Computed values

Calculations on Ba6Bi3Se2 (space group I4/mmm, No. 139) with HSE yield a calculated energy band gap of 0.00 eV.
With HSE12, we obtain for Al2O7Ti2 (space group C2/c, No. 15) (+2.25% uniaxial strain along [001], other dimensions held) a calculated energy band gap of 5.72 eV.
Calculations on BiK2O4Sb (space group C2, No. 5) with GW (G0W0 from HSE06) yield a calculated energy band gap of 3.42 eV.
With vdW-DF2, we obtain for KNCO (space group R3m) a calculated energy band gap of 3.95 eV.
Calculations on BrHIY (space group P-3m1, No. 164) with GW (G0W0 from HSE06) yield a calculated energy band gap of 5.03 eV.
Calculations on F6Fr2Hf (space group P-3m1, No. 164) with r2SCAN0 yield a calculated energy band gap of 10.11 eV.
With HSE06+D3, we obtain for LuCl3 (space group Pmmn) a calculated energy band gap of 5.18 eV.
With MVS, we obtain for FeMnPtTi (space group Pmmm, No. 47) (-1.2% uniaxial strain along [001]) (remark: doubtful) a calculated energy band gap of 0.00 eV.
Calculations on CdH6Sr2 (space group P-3m1, No. 164) (on the lattice of Sr2MgH6) with M06-SX yield a calculated energy band gap of 2.46 eV.
With DFT-LDA, we obtain for hcp Cu (space group P63/mmc) (+4.5% biaxial strain in the (0001) plane) a calculated energy band gap of 0.00 eV. In experiments on unstrained Cu (phase not stated), the band gap is 0 eV (a metal, no gap).
With HSEsol, we obtain for Pt3V (space group Pmmn, No. 59) a calculated energy band gap of 0.00 eV.
Calculations on Ca2ZnO3 (space group P-3m1) with DD-r2SCANH yield a calculated energy band gap of 5.82 eV.
With GW (G0W0 from HSE06), we obtain for Pb2SeTe (space group Pmn21) (on the lattice of Sn2SeTe) a calculated energy band gap of 0.44 eV. In the lab, unstrained PbSe0.5Te0.5 (alloy, Fm-3m) shows a band gap of 0.3 eV (300 K, optical gap).
With PBEsol+U, we obtain for HgLuPb (space group P63/mmc, No. 194) a calculated energy band gap of 0.00 eV.
Calculations on CsNbO4Rb2 (space group Aem2, No. 39) with DFT-LDA yield a calculated energy band gap of 3.03 eV.
Calculations on AsRhS (space group Pmn21, No. 31) with PBEsol+DMFT yield a calculated energy band gap of 0.38 eV. In the lab, AsRhS (phase not stated) shows a band gap of 1.2 eV.
With TPSSh, we obtain for Ag2Cu2AlInGa2Se4Te4 (space group C2) a calculated energy band gap of 1.00 eV.
Calculations on BO2SeY (space group Cmc21, No. 36) (+2.4% uniaxial strain along [010]) with HSE yield a calculated energy band gap of 3.42 eV. In the lab, unstrained BO2SeY (Cmc21) shows a band gap of 3.45 eV (optical).
Calculations on SnO (space group Pmn21) (-1% biaxial strain in the (100) plane) with HSE06+D3(BJ) yield a calculated energy band gap of 1.77 eV. As measured, unstrained SnO (P4/nmm) has a band gap of 0.7 eV (indirect, approximate).
With N12, we obtain for InPd6Sb (space group P4/mmm, No. 123) a calculated energy band gap of 0.00 eV.
Calculations on CdS (space group R3m) (at 6 GPa) with HSE yield a calculated energy band gap of 2.36 eV. In experiments on CdS (P63mc) at ambient pressure, the band gap is 2.4 eV (295 K).
Calculations on Br5Cs2Li2Na (space group P1, No. 1) (Cm order) with DFT-LDA yield a calculated energy band gap of 4.03 eV.
With TPSSh, we obtain for AlCuO5Sc2 (space group P3m1, No. 156) a calculated energy band gap of 0.88 eV.
With HSE, we obtain for CuLuO2 (space group R-3m, No. 166) a calculated energy band gap of 3.86 eV.